Calculated properties

BaBi2CaZn [Cmc2_1, no. 36] (+1.5% (001) biaxial strain) was studied in r2SCAN meta-GGA, where its longest Ca bond length in the first coordination shell equals 3.301 angstrom and its strain along the (001) plane normal equals -0.891 %.
PdSnTe4 [C2/m, no. 12] (in the unit cell of PdSnSe4) was studied in rev-vdW-DF2 (remark: without LO-TO splitting), where its highest Γ-point phonon frequency equals 222 1/cm.
Within MACE-MPA-0 (machine-learned potential), CaH4Mg3P4 [P2, no. 3] (remark: doubtful: it relaxed to a cell whose proportions differ from the given one's by over 8%) is found to have a compression modulus of 22 GPa.
Within PET-MAD-S 1.6+D3(BJ) (machine-learned potential), Ge2O6ScTa [Amm2, no. 38] is found to have a minimum optical phonon frequency ω_min at the Γ point (imaginary modes negative) of 87.42 1/cm.
Br4I2K2Te [C2/m, no. 12] was studied in HSEsol, where its calculated min. direct gap equals 2.651 eV.
Within SevenNet-l3i5 (machine-learned potential), ordered BeS0.2Te0.8 [R3m, no. 160] is found to have a volume per atom of 21 Å³ per atom.
Within HSE06+BSE, AlN [F-43m, no. 216] (under +2.4% shear between [001] and [110]) is found to have a BSE refractive index at 589 nm of 2.275. Experimentally, unstrained AlN (wurtzite, P63mc) has a refractive index of 2.25 (at 400 nm).
Ga6NP2As3 [P3m1] was studied in GFN1-xTB (tight binding), where its volume per atom equals 22 Å³ per atom.
Within DFT (PBEsol), Ba3SrCa4Sn4 [Pm] is found to have a compression modulus of 30 GPa.
Pb2Sn2Se3Te [Cm] was studied in HSE06 hybrid DFT, where its mass per unit volume equals 7.066 g cm⁻³, its mean distance to the closest neighbouring atom equals 2.936 angstrom, its cell length a equals 14.52 angstrom, its unit-cell parameter b equals 4.365 angstrom, its unit cell dimension c equals 7.659 angstrom and its β angle of the conventional unit cell equals 100.2 degrees.
Ti4Zn3 [P6/mmm, no. 191] was studied in HSE06 hybrid DFT, where its calculated energy gap equals 0.0 eV.
Within MVS, B2 CoSi (-1.5% (001) biaxial strain) is found to have a calculated energy gap of 0.0 eV.
Within SOGGA, Al3AsPSb [Cm, no. 8] is found to have a volume per atom of 24 Å³ per atom.
Cu2Ni [I4/mmm, no. 139] was studied in HSEsol, where its volume per atom equals 11 Å³ per atom.
Within DFT (PBEsol), Lu2O6PdZn [R-3, no. 148] is found to have an electron band mass of 2.63 mₑ.
Within DFT (PBEsol), GeLi2O3 [P2_12_12_1, no. 19] (remark: doubtful) is found to have a hole effective mass (harmonic mean over directions) of 5.543 mₑ.
AlPdTi [P6_3/mmc, no. 194] was studied in MACE-MPA-0 (machine-learned potential) (remark: without LO-TO splitting), where its highest Γ-point phonon frequency equals 297 1/cm.
ordered Sc0.5Ga0.5N [P-3m1, no. 164] was studied in DFT (PBEsol), where its G_VRH equals 133.2 GPa, its VRH Young's modulus equals 331.8 GPa, its elastic tensor component C11 equals 427.9 GPa, its elastic tensor component C12 equals 127.0 GPa and its elastic tensor component C13 equals 96.70 GPa.
ordered AlAs0.5Sb0.5 [Pmm2, no. 25] (in the unit cell of Ga2AsSb) was studied in HSE06 hybrid DFT, where its calculated energy gap equals 1.2 eV.
Au2InGaTe4 [I-42m] was studied in vdW-DF2, where its formation energy equals -0.2 eV per atom.
Bi2Se6Sr3 [R-3m, no. 166] (-0.5% [1-100] uniaxial strain) was studied in rVV10, where its E_strain equals 0.135 meV atom⁻¹ and its uniaxial stress (+ tensile, − compressive) equals -0.279 GPa.
Within HSE06 hybrid DFT, Ag2CaZr2 [I4/mmm, no. 139] (in the unit cell of CaZr2Pt2) is found to have a calculated energy gap of 0.0 eV.
Within DFT (PBEsol), BiIn2S6Sb [Pmn2_1, no. 31] (+1.5% (100) biaxial strain) is found to have an E_strain of 2.049 meV atom⁻¹ and a half-trace of the in-plane stress tensor (compression negative) of 0.895 GPa.
Sb3Se2 [R-3m, no. 166] was studied in HSE06 hybrid DFT, where its volume per atom equals 28 Å³ per atom.
Within DFT (PBEsol), NScZr [P-6m2, no. 187] (+0.75% (11-20) biaxial strain) is found to have a minimum optical phonon frequency ω_min at the Γ point (imaginary modes negative) of 43.23 1/cm.
PbTiF6 [Fm-3m] was studied in HSE06 hybrid DFT, where its calculated energy gap equals 5.4 eV.
GeNbSiV [Pmm2, no. 25] was studied in DFT (PBEsol), where its near-Fermi-level density of states (DOS, window half-width ≈ 0.2 eV) equals 0.548 states/eV per atom, its mean Fermi velocity ⟨vF⟩ equals 4.269 10⁵ m/s, its G_VRH equals 57.73 GPa, its VRH Young's modulus equals 155.8 GPa, its polarization-averaged intraband plasma energy equals 4.689 eV and its mean ρ0 × λ over crystal directions equals 11.80 10⁻¹⁶ Ω m².
Within DFT (PBEsol), wurtzite CdS (-1.5% [1-100] uniaxial strain) is found to have a volume per atom of 25 Å³ per atom. When unstrained CdS (P63mc) is measured, the volume is 25.12 Å³/atom (diffraction).
Within r2SCAN meta-GGA, CGe12Si3 [P3m1] is found to have a minimum optical phonon frequency ω_min at the Γ point (imaginary modes negative) of 37.78 1/cm.
Within HSE06 hybrid DFT, CHf4N3 [Pm-3m, no. 221] is found to have a near-Fermi-level density of states (DOS, window half-width ≈ 0.2 eV) of 0.211 states/eV per atom.
GeMgO8Zn5 [Immm, no. 71] was studied in rigid-ion Morse (force field), where its G_VRH equals 92.69 GPa, its VRH Young's modulus equals 233.0 GPa, its highest phonon frequency at q = 0 for the cell used in the calculation equals 824.9 1/cm, its mixing energy relative to Mg6GeO8 and Zn6GeO8 in the Fm-3m structure equals 0.727 meV atom⁻¹, its Poisson's ratio (Hill) equals 0.257 and its polycrystalline longitudinal sound velocity equals 6.734 km s⁻¹.
Within DFT (PBEsol), Ca2Ge2Te3Se [Pm] is found to have a compression modulus of 48 GPa.